Computed values

Crystal & Space group & System & Method & Result & experiment \\
\hline
Tl4BaV2O8 & No. 36 & - & r2SCAN meta-GGA & mean atomic volume 19.8 Å3/atom & - \\
SrZnGa & P-6m2 & - & r2SCAN meta-GGA & net spin moment 0.00 μ_B/atom & - \\
La2BeO4 & Pnma & - & r2SCAN meta-GGA & static dielectric constant 15.3 & - \\
ordered InI0.5Br0.5 & No. 51 & - & DD-RSH-CAM with spin-orbit coupling & calculated energy gap 1.53 eV & - \\
SrCd2Ga2 & No. 139 & - & r2SCAN meta-GGA & enthalpy of formation -0.41 eV atom⁻¹ & - \\
Sr4In2N & No. 141 & - & r2SCAN+rVV10 & flat-surface solar absorptance 54 %; plasmonic quality factor −ε1/ε2 at 1064 nm 0.00; reflectance at 1064 nm 44 %; visible light transmittance of a film 10 nm thick 31 %; polarization contrast in reflectance at 1064 nm 9 points; middle principal plasma frequency normalised by the highest 1 & - \\
MgWN2 & P63/mmc & temperature: 300 & Boltzmann equation in PET-MAD, on a structure that the potential relaxed and DFT didn't & proportion of lattice thermal conductivity due to interband phonon tunnelling at 300 K (Boltzmann transport, machine-learned interatomic potential) 0.0 %; proportion of heat-carrying phonon scattering due to 4-phonon interactions at 300 K (Peierls-Boltzmann equation, machine-learning force field) 5 %; phonon mean free path at 50% cumulative lattice thermal conductivity at 300 K (BTE, machine-learning potential) 100.3 nm & - \\
Li4InI5 & I4/m & - & r2SCAN+rVV10 & mean atomic volume 30.1 Å3/atom & - \\
BaPd3Tl2 & No. 183 & - & isotropic Eliashberg theory in PBEsol & superconducting transition temperature from isotropic Eliashberg theory 0.0 K & - \\
GaS & R-3m & - & HSE06 hybrid DFT & calculated energy gap 2.41 eV & GaS (3-layer polytype, R-3m): band gap 2.55 eV (film, room-temperature photoluminescence) \\
Pb(BF4)2 & P-4 & - & r2SCAN+rVV10 & enthalpy of formation -2.96 eV atom⁻¹ & - \\
TlGe2I5 & No. 140 & - & r2SCAN with spin-orbit coupling & r²SCAN band gap including spin–orbit coupling 1.04 eV & - \\